Simulation summary

1. rhombohedral InGaSe2 (R3m, no. 160): DFT (LDA) energy of formation -0.51 eV/atom
2. orthorhombic NbAg (Pmma, no. 51): DFT-r2SCAN density 9.613 g/cm³, mean distance to the nearest neighbour 2.754 Å, lattice constant a 4.746 Å, lattice constant b 2.754 Å, lattice constant c 5.307 Å, mean distance from the Ag site to its 12 nearest neighbours 2.913 Å
3. ZrMoS4 (P-6m2): PBE+D3(BJ) shear modulus (Hill average) 23.50 GPa, Young's modulus (Hill average) 61.20 GPa, elastic constant C11 159.4 GPa, elastic constant C12 70.37 GPa, elastic constant C13 9.35 GPa, elastic constant C33 55.86 GPa
4. hcp ruthenium metal: DFT-PBEsol elastic constant C13 191.9 GPa, elastic constant C33 721.0 GPa, elastic constant C44 209.6 GPa, Drude plasma energy (mean over directions) 8.913 eV, Drude plasma energy (in the basal plane) 8.525 eV, Drude plasma energy (along c) 9.643 eV; vs experimental value: C13 168 GPa, C33 624.2 GPa (hcp, single crystal, 298 K), C44 185.3 GPa (hcp, single crystal, 173 K)